Simulation summary

| formula | symmetry | system | lab value | method | remark | result |
|---|---|---|---|---|---|---|
| Au4CuIn5 | P3m1 | - | - | OFR2 | - | density of states within about 0.2 eV of the Fermi energy 0.328 states/eV per atom |
| AgBaTeF | P4/nmm | - | - | PBEsol+SOC | - | theoretical band gap 1.36 eV |
| C2H7ClN4O5 | P2_1/c | at 2 GPa | - | PET-OMat-S+D3(BJ) (machine-learned potential) | - | cell volume per atom 8.7 A^3/atom |
| Al3In2P2Sb3 | Cm | - | - | PBEsol | - | electron effective mass 0.08 m_0 |
| AuRb4I2Cl | P-1 | - | - | PET-OMat-S (machine-learned potential) | - | G_VRH 5.14 GPa; E_Hill 13.05 GPa; max. Γ phonon freq. (computed cell) 92.86 1/cm; configurational energy (P2/m ordering taken as zero) 5.427 meV/atom; νH 0.269; aggregate compressional wave velocity VP 2.114 km s⁻¹ |
| Pt6IrFe | I4/mmm | -1% biaxial strain in the (001) plane | - | PBEsol | - | density of states within about 0.2 eV of the Fermi energy 0.897 states/eV per atom; spin polarization P close to the Fermi level 6.08 %; maximum site-projected spin moment 3.120 μB; magnetocrystalline anisotropy energy E_MCA (positive favors an easy axis) -0.350 meV/atom; uniaxial magnetocrystalline anisotropy constant Ku (positive for easy axis) -3.890 MJ/m³; orbital magnetic moment of the most magnetic element 0.080 μB |
| GaAlYN3 | Imm2 | - | - | PBEsol | - | cell volume per atom 10.9 A^3/atom |
| Fe2RuCa3O9 | P4/mmm | on the lattice of Sr3RuFe2O9 | - | PBEsol | - | density of states within about 0.4 eV of the Fermi energy 0.421 states/eV per atom; spin polarization P close to the Fermi level -16.91 %; maximum site-projected spin moment 2.868 μB |
| Al2CoTeO8 | Cmmm | - | - | PBEsol | - | density of states within about 0.4 eV of the Fermi energy 0.201 states/eV per atom; spin polarization P close to the Fermi level -62.91 %; maximum site-projected spin moment 0.595 μB |
| As10Te3 | R-3m | - | - | LDA | - | density of states within about 0.4 eV of the Fermi energy 0.170 states/eV per atom |
| ordered HfS0.5Se1.5 | P3m1 | - | HfS0.5Se1.5 (alloy, P-3m1): band gap = 1.35 eV (300 K, optical absorption edge) | PBEsol | - | theoretical minimum vertical band gap 1.225 eV |
| SnZr2 | I4/mmm | - | - | LDA | - | density of states within about 0.2 eV of the Fermi energy 0.728 states/eV per atom |
| ordered ZnSe0.625S0.125Te0.25 | F222 | - | - | PET-MAD-S 1.6 (machine-learned potential) | - | ΔHf -0.46 eV per atom |
| CoTi2Se4 | C2/m | - | - | BEEF-vdW | - | magnetization M 0.18 μ_B/atom |
| MoW2SiC4 | P3m1 | -3% biaxial strain in the (0001) plane | - | PBEsol | - | density of states within about 0.4 eV of the Fermi energy 0.473 states/eV per atom; energy relative to the unstrained structure 26.24 meV/atom; avg. in-plane stress (+ = tension) -12.62 GPa |
| PdMoTi2 | P4/mmm | - | - | optB88-vdW | - | cell volume per atom 15.8 A^3/atom |
| RhRuMnGe | F-43m | -3% biaxial strain in the (001) plane, other dimensions held | - | PBEsol | - | orbital magnetic moment of the most magnetic element 0.031 μB; energy relative to the unstrained structure 42.82 meV/atom; avg. in-plane stress (+ = tension) -18.41 GPa |
| YLaK2O4 | P2/m | - | - | HSE06 | - | lattice constant a 6.209 Å; cell length b 3.578 Å; c-axis length 6.565 Å; density 4.438 g cm⁻³; average distance from each atom to its closest neighbor 2.459 Å; cell angle beta (conventional cell) 108.4 deg |
| Heusler Co2FeGe | - | - | - | r²SCAN | - | cell volume per atom 11.6 A^3/atom |
| ordered In0.8Ga0.2P0.8Sb0.2 | Imm2 | - | - | GAM | - | cell volume per atom 27.2 A^3/atom |
| NiW3NbSi7 | Pmm2 | - | - | r²SCAN | doubtful: it includes the strain energy of another functional's geometry | ΔHf 0.16 eV per atom |
| Sr3SiO | Pnma | - | band gap = 0.84 eV (powder, diffuse reflectance) | r²SCANh | - | theoretical minimum vertical band gap 0.979 eV |
| ordered MnPd2Si0.5Ge0.5 | Amm2 | no spin | - | r²SCAN | doubtful: it includes the strain energy of another functional's geometry | energy referenced to the solution from a ferromagnetic initial guess 2152 meV per Mn atom |
| Co4FeTa | F-43m | - | - | LDA | doubtful: it includes the strain energy of another functional's geometry | ΔHf -0.14 eV per atom |